DFT results

compound; space group; case; experiment; method; remark; result
Cu2TaTi; Pmmm, orthorhombic; lattice parameters set to TiTaAl2 values; -; DFT-r2SCAN; -; calculated band gap 0.00 eV
Mn2AlGe; I4mm; -; -; AM05; -; average volume per atom 13.1 A^3/atom
SnGe; P-6m2; +1.5% uniaxial strain along [0001], other dimensions held; -; GFN1-xTB (tight binding); -; "total energy per atom referenced to zero strain 2.402 meV atom⁻¹; stress along the uniaxial loading direction (positive for tension) 1.747 GPa"
Hf4W; I4/m; -; -; DFT (LDA); -; density of states N(E) averaged over approximately EF ± 0.2 eV 1.207 states/eV per atom
SnHf2GeO8; Cmmm, orthorhombic; -; -; DFT-HSE06; -; calculated direct gap Eg,dir 3.714 eV
InCdTlI6; P312, trigonal; -; -; DFT (LDA); doubtful: it relaxed to a cell whose proportions differ from the given one's by over 8%; effective mass of electrons 0.55 m₀
Hf4Sr3BaO12; P4/mmm, tetragonal; -; -; GW (G₀W₀@r2SCAN); -; calculated direct gap Eg,dir 5.861 eV
Al4C2SSe; I-4, tetragonal; under +3.6% shear between [100] and [001]; -; DFT-HSE06; -; calculated band gap 2.21 eV
InCu2Ta; Fm-3m, cubic; -; -; MACE-MPA-0 (machine-learned potential); -; "shear modulus (VRH average) 52.14 GPa; Young's modulus (Voigt–Reuss–Hill average) 141.3 GPa; single-crystal elastic constant C11 189.0 GPa; single-crystal elastic constant C12 149.1 GPa; single-crystal elastic constant C44 97.03 GPa; ν_VRH 0.355"
Pd5Ta; Cmmm, orthorhombic; -; -; DFT-r2SCAN; -; "unit-cell parameter a 3.952 Å; b 11.62 Å; cell length c 3.962 Å; theoretical density 13.01 g/cm^3; average nearest-neighbor distance 2.721 Å; smallest first-neighbour distance of tantalum 2.708 Å"
AlK3P2; Ibam, orthorhombic; under biaxial strain of +1.6% in the (001) plane; unstrained AlK3P2 (P-1): volume = 29.67 Å³/atom (diffraction); vdW-DF-cx; -; average volume per atom 29.3 A^3/atom
Pd3Au3Cu3In2Sn; P-1; -; -; DFT-r2SCAN; -; formation energy from the elements -0.24 eV/atom
Pd3Ti2; C2/m, monoclinic; -; Pd3Ti2 (Cmcm): volume = 15.33 Å³/atom (diffraction); MACE-MPA-0 (machine-learned potential); -; average volume per atom 15.6 A^3/atom
Ta4V; R-3m, rhombohedral; -; -; DFT-PBEsol; -; "ρλ perpendicular to the c-axis 5.316 10⁻¹⁶ Ω m²; out-of-plane (c-axis) ρλ product 5.071 10⁻¹⁶ Ω m²; ν_VRH 0.362; longitudinal sound velocity vl (polycrystalline) 4.319 km s⁻¹; polycrystalline shear wave velocity 2.007 km s⁻¹; θD from elastic constants 262.9 K"
α-cristobalite SiO2; P4_12_12, tetragonal; under biaxial strain of +1% in the (100) plane; "unstrained SiO2 (cristobalite, tetragonal, P41212): density = 2.3 g/cm³; unstrained SiO2 (α-cristobalite, P41212): a = 4.973, c = 6.926 Å"; DFT-HSE06; -; "cell length c 7.170 Å; theoretical density 2.140 g/cm^3; average nearest-neighbor distance 1.608 Å; smallest first-neighbour distance of silicon 1.607 Å; longest Si bond length in the first coordination shell 1.609 Å"
AgLaMgGe2; F222, orthorhombic; -; -; r2SCAN+SOC; -; density of states N(E) averaged over approximately EF ± 0.4 eV 0.415 states/eV per atom
Sc4La; I4/mmm, tetragonal; +2.4% [001] uniaxial strain, lateral dimensions fixed; -; AM05; -; density of states N(E) averaged over approximately EF ± 0.2 eV 1.909 states/eV per atom
PbHg2SeTe2; P3m1; -; -; rVV10; -; formation energy from the elements -0.16 eV/atom
Na2RbCsS2; P4mm, tetragonal; -; -; DFT-HSE06; -; "theoretical density 3.103 g/cm^3; average nearest-neighbor distance 3.058 Å; unit-cell parameter a 4.759 Å; cell length c 7.760 Å; Na-site bond length averaged over the 4 nearest neighbours 2.833 Å"
Ga2BP3; I-4m2, tetragonal; -; -; HSE12; -; calculated direct gap Eg,dir 1.728 eV
GaAl3P2Bi2; R3m; +0.75% biaxial strain in the (0001) plane; -; DFT-PBEsol; -; frequency of the lowest Γ-point optical mode (negative values denote imaginary frequencies) 26.47 cm^-1
ZnTe; P-3m1, trigonal; -; -; r2SCAN+D3(BJ); doubtful: two programs disagree under rev-vdW-DF2; cell length c 7.133 Å
rocksaline MoMgN2; -; -4.5% (10-10) biaxial strain, out-of-plane dimension fixed; -; DFT-PBEsol; -; "total energy per atom referenced to zero strain 89.28 meV atom⁻¹; average in-plane normal stress (+ tensile, − compressive) -36.30 GPa"
SeO3; P2_1/c, monoclinic; -; -; HSE06+D3(BJ); without LO-TO splitting; highest phonon wavenumber at q = 0 (without LO–TO splitting) 1096 cm^-1